{"formula": "cubic Ti2TaMo", "sg": "F-43m", "xc": "r²SCAN+rVV10", "V/N [Å^3/atom]": 16.7}
{"formula": "monoclinic NbWCl6", "sg": "C2", "xc": "r²SCAN+U+rVV10", "V/N [Å^3/atom]": 23.2}
{"formula": "cubic Fe2VSi", "sg": "Fm-3m", "xc": "r2SCAN meta-GGA", "V/N [Å^3/atom]": 11.1, "measured": "volume = 11.15 Å³/atom (diffraction)"}
{"formula": "monoclinic Cs2KCu3F12", "sg": "C2/m", "xc": "r2SCAN meta-GGA", "V/N [Å^3/atom]": 15.7}
{"formula": "orthorhombic ThNiAl2", "sg": "Pmma", "xc": "DFT (PBEsol)", "V/N [Å^3/atom]": 18.4}
{"formula": "MgSiO2(OH)2", "sg": "Pm", "xc": "r2SCAN meta-GGA", "V/N [Å^3/atom]": 7.2}
{"formula": "monoclinic Li4CuCl5", "sg": "P21/m", "xc": "r2SCAN meta-GGA", "V/N [Å^3/atom]": 17.4}
{"formula": "monoclinic Li2TiS3", "sg": "C2/m", "xc": "r2SCAN meta-GGA", "V/N [Å^3/atom]": 16.4}